{"compound": "beta-V₂Mn₂O₇", "space_group": "C2/m, monoclinic", "system": "-0.8% biaxial strain in the (001) plane", "method": "r2SCAN meta-GGA", "volume [Å³ per atom]": 12.3, "observed": "unstrained V2Mn2O7 (C2/m): volume = 12.85 Å³/atom (diffraction)"}
{"compound": "V2Cu5Pd", "space_group": "P-4m2", "method": "DFT (PBEsol)", "volume [Å³ per atom]": 12.2}
{"compound": "Mo10B4AsP", "space_group": "I422", "method": "PET-OMAD-S (machine-learned potential)", "volume [Å³ per atom]": 12.4}
{"compound": "MoN", "space_group": "Pnma, orthorhombic", "method": "MS1", "volume [Å³ per atom]": 10.1, "observed": "MoN (P63mc): volume = 10.01 Å³/atom (diffraction)"}
{"compound": "Pd₄Ni₄PtFeV₂", "space_group": "P1, triclinic", "method": "HSE06 hybrid DFT", "remark": "doubtful: the cell isn't fully relaxed", "volume [Å³ per atom]": 13.8}
{"compound": "Ge₅SnSe₄Te₂", "space_group": "Pmm2, orthorhombic", "method": "DFT-LDA", "volume [Å³ per atom]": 23.7}
{"compound": "Al₅Ni₃", "space_group": "Cmmm, orthorhombic", "method": "DFT (PBEsol)", "volume [Å³ per atom]": 12.7}
{"compound": "Cd4STe3", "space_group": "R3m", "method": "DFT (PBEsol)", "volume [Å³ per atom]": 31.7}
{"compound": "AgAlS2", "space_group": "P3m1", "system": "-0.5% uniaxial strain along [11-20]", "method": "r2SCAN meta-GGA", "volume [Å³ per atom]": 18.2, "observed": "unstrained AgAlS2 (P3m1): volume = 18.14 Å³/atom (diffraction)"}
{"compound": "GeAs₄STe₆", "space_group": "P3̄m1, trigonal", "method": "DFT-LDA", "volume [Å³ per atom]": 25.8}
{"compound": "Cd₂CuV", "space_group": "P4/mmm, tetragonal", "method": "DFT (PBEsol)", "volume [Å³ per atom]": 16.6}
{"compound": "TaZr₂Te₆", "space_group": "C2/m, monoclinic", "method": "rev-vdW-DF2", "volume [Å³ per atom]": 28.6}
{"compound": "WPt3S8", "space_group": "C2/m", "method": "r2SCAN+rVV10", "volume [Å³ per atom]": 19.0}
{"compound": "SnNi₂Co₂Ge", "space_group": "Pmc2₁, orthorhombic", "method": "PET-OMat-S (machine-learned potential)", "volume [Å³ per atom]": 12.8}
{"compound": "PuRb₂O₂Cl₄", "space_group": "C2/m, monoclinic", "system": "+2.4% biaxial strain in the (001) plane", "method": "CHGNet 0.3.0 (machine-learned potential)", "volume [Å³ per atom]": 30.1, "observed": "unstrained PuRb2O2Cl4 (C2/m): volume = 26.12 Å³/atom (100 K, diffraction)"}
{"compound": "Pb₃ZnIr₄Ca₂", "space_group": "P4̄m2, tetragonal", "method": "HSE06 hybrid DFT", "volume [Å³ per atom]": 21.5}